yttrium tin carbide (Y₃SnC) [Pm3̄m] by r²SCAN => magnetization M 0.00 Bohr magnetons per atom
iridium zinc boride (Ir₄ZnB₃) [Pmmm] by r²SCAN => average volume per atom 11.5 A^3/atom [measured: volume = 11.44 Å³/atom (diffraction)]
ScTeSe [P1̄] by r2SCAN+rVV10 => average volume per atom 25.7 A^3/atom
intermetallic PrMg₂Ni₇Al₂ [R3̄m] by r²SCAN => shear elastic modulus 65 GPa, tensile modulus 165 GPa
thorium ruthenium antimonide (Th₅RuSb₃) [P6₃/mcm] by r2SCAN+rVV10 => crystal density 10.75 g/cc, energy relative to competing phases -3 meV per atom, cohesive energy E_c 6.07 eV atom⁻¹, total DOS at the Fermi energy 0.78 per eV per atom
GdIr3B2 [P6/mmm], (11-21) surface by r²SCAN => specific surface energy 2.05 J/m²
strontium bismuth bromide (Sr₃BiBr₃) [Pm3̄m] by r2SCAN+rVV10 => bulk modulus K 29 GPa
scandium aluminum oxide (Sc₃AlO₆) [R3] by HSE => calculated energy band gap 6.23 eV
NaYP2O7 [P21] by an estimate of Ce³⁺'s light (r2SCAN+U ΔSCF and a learned potential's force constants) => predicted Stokes shift ΔS of the Ce³⁺ activator 0.25 eV, estimated PL linewidth of each Ce(III) doublet component at room temperature 203 meV
calcium hafnium oxide (Ca₂HfO₄) [Pbam] by r2SCAN+rVV10, at 300 K with vibrations => phonon-corrected volume V at room temperature from the r2SCAN meta-GGA 13.14 A^3/atom
hafnium zirconium gallium antimonide (Hf₄Zr₆Ga₃Sb₃) [P6̄2m] by GGA-PBEsol => average volume per atom 20.5 A^3/atom
scandium silicide (Sc₃Si₂) [P4/mbm] by r²SCAN => average volume per atom 19.4 A^3/atom
LiCN [Pnma] by r2SCAN+rVV10 => magnetization M 0.00 Bohr magnetons per atom
BeTe [F-43m] by the study of doping limits (r2SCAN+rVV10, against HSE06's band edges) => CBM energy minus n-type Fermi-level pinning energy 0.62 eV, E_F − E_V at the p-type doping limit -0.99 eV
KBaAsO₄ [Pnma] by HSE => calculated direct band gap 6.14 eV
monoclinic tridymite (SiO₂) [Cc], (101) face by r²SCAN (remark: may be polar) => specific surface energy 2.00 J/m² [measured: SiO2 (phase not stated): mean surface energy = 0.287 J/m² (surface free energy in vacuo)]
silver lead bromide (AgPbBr₃) [Cmcm], (011) face by r2SCAN+rVV10 => specific surface energy 0.32 J/m²
cesium cobalt oxide (Cs₂CoO₃) [Cmce] by r²SCAN => E_form -1.47 eV atom⁻¹
KGdTe2 [R-3m] by r2SCAN+rVV10 => E_form -1.64 eV atom⁻¹
Y2AlGe3 [Pnma] by GGA-PBEsol => E_form -0.72 eV atom⁻¹
Ga₂₄MoB₇N₃₂ [P1] by r²SCAN => shear elastic modulus 112 GPa, tensile modulus 283 GPa
Hf4Ru12C3 [P4/mmm] by r²SCAN => E_form -0.37 eV atom⁻¹
cesium sodium gadolinium iodide (Cs₂NaGdI₆) [Fm3̄m] by r2SCAN+U, at the ground state's structure => estimated E_C − E_5d(Ce³⁺) 0.58 eV
rubidium neodymium sulfide (RbNdS₂) [R3̄m], (0001) face by r²SCAN => specific surface energy 0.50 J/m²